B2 CoGa, -3% biaxial strain parallel to (001)
functional: GGA-PBEsol
V/N: 11.3 Å³/atom
experiment: unstrained CoGa (Pm-3m): volume = 11.98 Å³/atom (diffraction)

Cd3ZnSe2Te2 (Cm, monoclinic), -3% strain along [001], no Poisson relaxation
functional: HSE06@PBE
calculated band gap: 1.32 eV

Ga6Se7 (P21/m), at 4 GPa
functional: GGA-PBEsol
unit cell dimension a: 8.603 Å
b lattice parameter: 3.764 Å
c lattice constant: 16.07 Å
volumetric mass density: 6.292 g/cc
average nearest-neighbor distance ⟨dNN⟩: 2.521 Å
shortest bond length from Se to its first coordination sphere: 2.468 Å

ZrS2 (Pca21, orthorhombic)
functional: PET-OMAD-S (machine-learned potential)
bulk modulus: 92 GPa
experiment: ZrS2 (P-3m1): bulk modulus = 32.7 GPa (powder, synchrotron XRD without pressure medium)

Ta2NbN3 (P-62m, hexagonal)
functional: PW91
density of electronic states g(E) within roughly 0.2 eV on either side of the Fermi level: 0.125 states/eV per atom

SnP2 (P21/m, monoclinic)
functional: PBE+D3(BJ)
V/N: 21.2 Å³/atom

HfTiN2 (Pmmn, orthorhombic), -0.75% biaxial strain parallel to (001)
functional: PET-OMAD-S (machine-learned potential)
E_strain: 1.998 meV per atom
average in-plane stress (tensile positive): -4.105 GPa

GeSi2N4 (Imma, orthorhombic)
functional: GGA-PBE
min. optical phonon freq. at Γ (imag. as negative): 168.4 cm^-1